Within r²SCAN+rVV10, Cu3Ge2Sb5 [No. 1] is found to have an atomic volume of 23.1 Å³ per atom.
Within r²SCAN, CuHfF2 [No. 123] is found to have an atomic volume of 15.0 Å³ per atom.
Er2LuC2 [No. 164] was studied in r²SCAN, where its atomic volume equals 19.7 Å³ per atom.
CoAlSi [F-43m] was studied in r²SCAN, where its atomic volume equals 13.5 Å³ per atom.
LuOsPd [No. 156] was studied in r²SCAN, where its atomic volume equals 17.6 Å³ per atom.
Within r²SCAN, Ca3Y2Sb4 [No. 20] is found to have an atomic volume of 30.1 Å³ per atom.
Within r²SCAN, HfTcSb [No. 216] is found to have an atomic volume of 21.2 Å³ per atom.
Within r²SCAN, FeRh3Al4 [No. 229] is found to have an atomic volume of 12.8 Å³ per atom.
Within r²SCAN, TbFe2Ge2 [No. 139] is found to have an atomic volume of 16.7 Å³ per atom.
FeAl2O4 [I41/amd] was studied in r²SCAN+U+rVV10, where its atomic volume equals 9.6 Å³ per atom. In the lab, FeAl2O4 (Fd-3m) shows a volume of 9.69 Å³/atom (diffraction).
SrScO [No. 10] was studied in r²SCAN, where its atomic volume equals 27.8 Å³ per atom.
Within r²SCAN, cubic lanthanum sesquioxide is found to have an atomic volume of 18.4 Å³ per atom. When it is measured, the volume is 18.62 Å³/atom (diffraction).
Within r²SCAN+rVV10, Cu4CrSe5 [No. 160] is found to have an atomic volume of 19.1 Å³ per atom.
Within r²SCAN, Mn5Ir3 [No. 115] is found to have an atomic volume of 13.8 Å³ per atom.
Li4Mg2ZnNb2S9 [No. 12] was studied in r²SCAN, where its atomic volume equals 17.2 Å³ per atom.
Within r²SCAN+U, ZnMnO2 [No. 156] is found to have an atomic volume of 12.5 Å³ per atom.
BiMoSbSe5 [No. 1] was studied in r²SCAN+rVV10, where its atomic volume equals 27.8 Å³ per atom.
Ge3Se7 [No. 2] was studied in r²SCAN+rVV10, where its atomic volume equals 29.1 Å³ per atom.
Within r²SCAN, Ru3Rh [No. 194] is found to have an atomic volume of 13.6 Å³ per atom.
SnW2Se6 [No. 2] was studied in r²SCAN+rVV10, where its atomic volume equals 25.7 Å³ per atom.
Within r²SCAN, Ti5MoC2N4 [No. 160] is found to have an atomic volume of 9.7 Å³ per atom.
Within r²SCAN+rVV10, Ga2SbAs [I-42d] is found to have an atomic volume of 25.3 Å³ per atom.
Within r²SCAN+rVV10, LaWO5 [No. 2] is found to have an atomic volume of 12.9 Å³ per atom.
Within r²SCAN+rVV10, ZnNiSb2S5 [No. 14] is found to have an atomic volume of 21.6 Å³ per atom.